Relaxed structures from a DFT study of Ag on Ti's site in TiO2 (I41/amd)

They can include metastable forms and reference structures, such as a clean host or a free molecule. Learned potentials proposed many of the starting structures, and made any amorphous part.

The host's own cell (TiO2), relaxed in HSE06 with the lattice held:
{"group": "I4_1/amd", "origin": 2, "cell": {"a": 3.778, "c": 9.58}, "sites": [["O", "8e", 0, 0.25, 0.0813], ["Ti", "4a", 0, 0.25, 0.875]]}

The host's own cell (TiO2), relaxed in DD-RSH-CAM with the lattice held:
{"group": "I4_1/amd", "origin": 2, "cell": {"a": 3.778, "c": 9.58}, "sites": [["O", "8e", 0, 0.25, 0.0802], ["Ti", "4a", 0, 0.25, 0.875]]}

A periodic cell (1 Ag, 48 O and 23 Ti atoms, charge +3), relaxed in DD-RSH-CAM with forces of up to 0.18 eV/Å left:
72
Lattice="0 0 9.58 -7.5551 7.5551 0 -9.4438 -1.8888 4.79" pbc="T T T"
Ti -3.911 2.848 1.146
Ti -7.562 6.355 1.264
O -5.732 2.838 1.601
O -9.444 6.63 1.628
O -7.605 2.798 3.128
O -11.349 6.629 3.135
O -3.867 2.847 3.183
O -7.56 6.614 3.177
Ti -9.523 2.968 3.532
Ti -9.475 6.68 3.549
Ti -5.658 -0.981 3.576
Ti -5.71 2.806 3.614
O -5.664 0.921 3.998
O -1.947 0.982 4.005
O -13.284 4.712 3.999
O -5.703 4.694 4.031
O -9.508 4.774 3.986
O -9.6 0.974 4.128
O -5.534 -0.984 5.536
O -13.246 2.825 5.535
O -9.442 6.681 5.547
O -5.746 2.786 5.561
O -9.11 3.029 5.569
O -7.995 -0.663 5.849
Ti -5.473 0.91 5.906
Ti -1.87 1.014 5.96
Ti -13.218 4.686 5.981
Ti -5.696 4.692 5.982
Ti -9.493 4.92 6.027
Ag -9.623 0.931 6.125
O -7.577 0.52 6.267
O -3.756 0.964 6.38
O -15.102 4.57 6.44
O -11.308 4.628 6.399
O -7.581 4.697 6.38
O -11.487 0.977 6.496
O -5.741 0.928 7.861
O -1.93 1.01 7.913
O -13.211 4.727 7.94
O -9.474 0.899 8.033
O -5.738 4.741 7.961
O -9.431 4.842 7.968
Ti -7.589 4.442 8.289
Ti -3.788 0.941 8.397
Ti -11.472 0.976 8.419
Ti -15.108 4.653 8.369
Ti -11.355 4.729 8.39
Ti -7.526 0.8 8.486
O -7.611 2.735 8.714
O -7.532 -1.009 8.804
O -3.865 2.836 8.797
O -11.35 2.854 8.817
O -11.35 6.628 8.787
O -7.589 7.212 9.273
O -7.606 4.649 10.236
O -7.548 0.915 10.333
O -3.823 0.95 10.321
O -11.343 4.734 10.338
O -11.383 0.98 10.362
O -15.138 4.68 10.372
Ti -7.491 -1.06 10.799
Ti -7.601 2.752 10.821
Ti -11.399 2.87 10.77
Ti -11.333 6.621 10.756
O -5.659 -0.991 11.168
O -9.455 -0.894 11.163
O -13.265 2.817 11.206
O -9.484 2.846 11.207
O -7.551 -0.887 12.677
O -11.369 2.874 12.756
Ti -9.476 -0.745 13.022
Ti -13.276 2.845 13.161
